DFT results

| compound | symmetry | theory | remark | result | experiment |
|---|---|---|---|---|---|
| BaMg₃GeN₄ | Cm, no. 8 | r²SCAN | - | calculated least direct gap slope with log volume -4.52 eV; hydrostatic bulk modulus 113 GPa | - |
| CrBON | Pmc2₁, no. 26 | r²SCAN | - | calculated least direct gap slope with log volume -0.65 eV; log moment slope with log volume 1.02; hydrostatic bulk modulus 179 GPa | - |
| YMnCrO6 | P-31c | r2SCAN+U | - | calculated least direct gap slope with log volume -0.19 eV; log moment slope with log volume 0.61; hydrostatic bulk modulus 168 GPa | - |
| PdAuF6 | P-1 | r²SCAN | - | calculated least direct gap slope with log volume 0.02 eV; log moment slope with log volume 0.09 | - |
| AuInSnS₃ | Cmcm, no. 63 | r²SCAN | - | calculated least direct gap slope with log volume 3.59 eV; hydrostatic bulk modulus 44.8 GPa | - |
| La2Ti2O7 | Cmc21 | r²SCAN | - | calculated least direct gap slope with log volume 3.41 eV; hydrostatic bulk modulus 132 GPa | - |
| ZrP₂S₆ | Fdd2, no. 43 | r2SCAN+rVV10 | - | calculated least direct gap slope with log volume 0.30 eV; hydrostatic bulk modulus 13.1 GPa | - |
| CaV₂O₆ | C2/c, no. 15 | r²SCAN | - | calculated least direct gap slope with log volume -0.08 eV; hydrostatic bulk modulus 37.1 GPa | CaV2O6 (C2/m): bulk modulus = 49.1 GPa (powder, high-pressure synchrotron X-ray diffraction) |
| C₁₃H₁₀BrNO | P1̄, no. 2 | r2SCAN+rVV10 | - | calculated least direct gap slope with log volume 1.25 eV; hydrostatic bulk modulus 12.3 GPa | - |
| LiTaO₃ | R3̄c, no. 167 | r²SCAN | - | calculated least direct gap slope with log volume -2.23 eV; hydrostatic bulk modulus 165 GPa | LiTaO3 (R3c): bulk modulus = 125.9 GPa (single crystal, 298 K, constant E, Reuss value from measured single-crystal elastic constants) |
| Pb₂O(SO₄) | C2/m, no. 12 | r²SCAN | - | calculated least direct gap slope with log volume -0.19 eV; hydrostatic bulk modulus 43.9 GPa | - |
| CaLaMnFeO₆ | Pc, no. 7 | r2SCAN+U | - | calculated least direct gap slope with log volume -2.89 eV; log moment slope with log volume 0.12; hydrostatic bulk modulus 186 GPa | - |
| MgWO₄ | P2/c, no. 13 | r²SCAN | - | calculated least direct gap slope with log volume -0.97 eV; hydrostatic bulk modulus 125 GPa | bulk modulus = 160 GPa (wolframite, powder, high-pressure x-ray diffraction) |
| CsZr₂(AsO₄)₃ | R3̄c, no. 167 | r²SCAN | - | calculated least direct gap slope with log volume -4.24 eV; hydrostatic bulk modulus 84.1 GPa | - |
| C12H10O16Tb2 | P-1 | r2SCAN+rVV10 | 4f levels left out | calculated least direct gap slope with log volume 0.16 eV; hydrostatic bulk modulus 36.9 GPa | - |
| Gd₃Y₁₃O₂₄ | C2, no. 5 | r²SCAN | - | calculated least direct gap slope with log volume -2.87 eV; log moment slope with log volume 0.02; hydrostatic bulk modulus 147 GPa | - |
| MgTaRuIr | F4̄3m, no. 216 | r²SCAN | - | calculated least direct gap slope with log volume 3.02 eV; hydrostatic bulk modulus 233 GPa | - |
| TiP₂Se₆ | Fdd2, no. 43 | r2SCAN+rVV10 | - | calculated least direct gap slope with log volume 0.92 eV; hydrostatic bulk modulus 12.3 GPa | - |
| WTe₂ | R3m, no. 160 | r2SCAN+rVV10 | - | calculated least direct gap slope with log volume -1.16 eV; hydrostatic bulk modulus 32.2 GPa | - |
| LaInF₆ | Fm3̄m, no. 225 | r²SCAN | - | calculated least direct gap slope with log volume -6.07 eV; hydrostatic bulk modulus 75.5 GPa | - |
| MnTaO₄ | C2/m, no. 12 | r2SCAN+U | - | calculated least direct gap slope with log volume -0.50 eV; log moment slope with log volume 0.25; hydrostatic bulk modulus 172 GPa | - |
| CaAg₂RuF₈ | P2/m, no. 10 | r²SCAN | - | calculated least direct gap slope with log volume 0.49 eV; log moment slope with log volume 0.22; hydrostatic bulk modulus 20.2 GPa | - |
| La₅Ti₄O₁₅ | P2₁/c, no. 14 | r2SCAN+U | - | calculated least direct gap slope with log volume 0.58 eV; log moment slope with log volume 0.40; hydrostatic bulk modulus 159 GPa | - |
| ordered GeSe₀.₇₅S₀.₂₅ | Pmn2₁, no. 31 | r²SCAN | - | calculated least direct gap slope with log volume 5.04 eV; hydrostatic bulk modulus 27.4 GPa | - |
| SrScAsO | Pmc21 | r²SCAN | - | calculated least direct gap slope with log volume -1.14 eV; hydrostatic bulk modulus 49.0 GPa | - |
| Ag₃(PF₆)Br₂ | C2/m, no. 12 | r²SCAN | - | calculated least direct gap slope with log volume 4.01 eV; hydrostatic bulk modulus 20.5 GPa | - |
| Ge2S3 | Pnma | r2SCAN+rVV10 | - | calculated least direct gap slope with log volume 1.54 eV; hydrostatic bulk modulus 24.5 GPa | - |
| příbramite (CuSbSe2) | Pnma | r2SCAN+rVV10 | - | calculated least direct gap slope with log volume -2.59 eV; hydrostatic bulk modulus 49.1 GPa | - |
| Ni2PdF8 | C2/m | r2SCAN+U | - | calculated least direct gap slope with log volume -0.38 eV; log moment slope with log volume 0.04; hydrostatic bulk modulus 85.3 GPa | - |
| ordered Sn₀.₇₅Ge₀.₂₅Se | Pm, no. 6 | r2SCAN+rVV10 | - | calculated least direct gap slope with log volume 2.77 eV; hydrostatic bulk modulus 28.3 GPa | - |
| YBi₃O₆ | R3̄, no. 148 | r²SCAN | - | calculated least direct gap slope with log volume 2.02 eV; hydrostatic bulk modulus 53.5 GPa | - |
| AgBi₂RuO₆ | R3, no. 146 | r²SCAN | - | calculated least direct gap slope with log volume 1.35 eV; log moment slope with log volume 0.20; hydrostatic bulk modulus 66.4 GPa | - |